First-principles data

compound, symmetry, case, method, remark, result, observed
H4 Na4 S1 Se2 Te1, Cm, -, PBEsol, -, average volume per atom 19.6 A^3/atom, -
In1 N6 Sc5, P-3m1, -, r2SCAN, -, ρ 5.022 g/cm3; average nearest-neighbor distance 2.260 Å; unit-cell edge length a 3.214 Å; cell parameter along the c axis 15.65 Å; average In-site bond length (6 nearest neighbors) 2.309 Å, -
Hf4 N2 P1 Sn1, P-6m2, -, HSE06, -, DOS near E_F (about ±0.2 eV) 0.236 states/eV per atom; Voigt–Reuss–Hill shear modulus 103.5 GPa; aggregate Young's modulus Y (VRH) 260.0 GPa; stiffness matrix element C11 290.3 GPa; stiffness matrix element C12 114.5 GPa; stiffness matrix element C13 118.5 GPa, -
Ga1 Ta1 W2, P4/mmm, -, r2SCAN+rVV10, -, average volume per atom 16.0 A^3/atom, -
Ca2 O7 S1 Y4, R3m, -, r2SCAN, without LO-TO splitting, highest phonon wavenumber at q = 0 (without LO–TO splitting) 527 cm-1, -
MgGeO3, R32, -, r2SCAN, -, average volume per atom 9.6 A^3/atom, "MgGeO3 (C2/c): volume = 10.88 Å³/atom (293 K, diffraction)"
Pd2 Sb1 Sr1, R-3m, -, revTPSS, -, average volume per atom 23.4 A^3/atom, -
ZrNiCu4, F-43m, -, PET-OMat-S (machine-learned potential), -, ΔH_f -0.14 eV atom⁻¹, -
As2 Cs1 Li4 Rb1, Pmm2, -, r2SCAN, -, ΔH_f -0.71 eV atom⁻¹, -
Rb2BeO2, I4/mmm, on the lattice of K2BeO2, HSEsol, -, calculated bandgap energy 4.40 eV, -
Ca1 F4 Hg1, P4/mmm, -, SevenNet-0 (machine-learned potential), -, stiffness matrix element C11 105.7 GPa; stiffness matrix element C12 81.64 GPa; stiffness matrix element C13 49.55 GPa; stiffness matrix element C33 126.0 GPa; stiffness matrix element C44 -153.0 GPa, -
Ti1 V4 W1, F-43m, -, PBEsol, -, average volume per atom 14.0 A^3/atom, -
Cu1 Sn1, Cmcm, -, PBEsol, -, bulk resistivity at room temperature 7.5 μΩ cm, -
Al1 Ga1 In4 N6, Pm, under uniaxial strain of +2% in the [100] direction, r2SCAN, -, strain energy 3.341 meV per atom; uniaxial tensile stress (negative in compression) 3.909 GPa, -
Co2 Ir2 Ni1, Cm, -, PBEsol, -, average volume per atom 11.8 A^3/atom, -
wolframite nickel tungstate, -, -, r2SCAN, not the ground state, average volume per atom 10.6 A^3/atom, volume = 10.65 Å³/atom (diffraction)
Ca1 F1 H1 O1, Pmn21, -, PBEsol, -, average volume per atom 11.9 A^3/atom, -
O2 S3 Sb2 Sr2, C2/m, -, PBEsol, -, lowest zone-center optical phonon frequency (negative if imaginary) 30.02 cm-1, -
Ag2 Au1 In6 Ni3, R-3, -, r2SCAN, -, ρ 8.921 g/cm3; average nearest-neighbor distance 2.622 Å; unit-cell edge length a 7.247 Å; cell parameter along the c axis 15.69 Å; mean separation ⟨d⟩ between gold and its 8 closest neighbors 2.802 Å; mean separation ⟨d⟩ between silver and its 8 closest neighbors 2.809 Å, -
ScGaN2, Pmn21, on the lattice of ScInN2, HSEsol, -, calculated lowest direct bandgap 2.916 eV, -
cadmium oxide, P42/mnm, -, r2SCAN, -, stiffness matrix element C33 164.3 GPa; stiffness matrix element C44 15.02 GPa; Poisson's ratio ν_H in the Hill approximation 0.437, -
Ni4 Ta1, I4/m, -, PBEsol, -, lowest zone-center optical phonon frequency (negative if imaginary) 167.9 cm-1, -
I1 Li6 N1 O5, F-43m, -, DD-r2SCANH, -, calculated lowest direct bandgap 7.537 eV, -
barium orthothiophosphate, R-3m, -, r2SCAN, -, m_h* (harmonic average over directions) 1.088 mₑ, -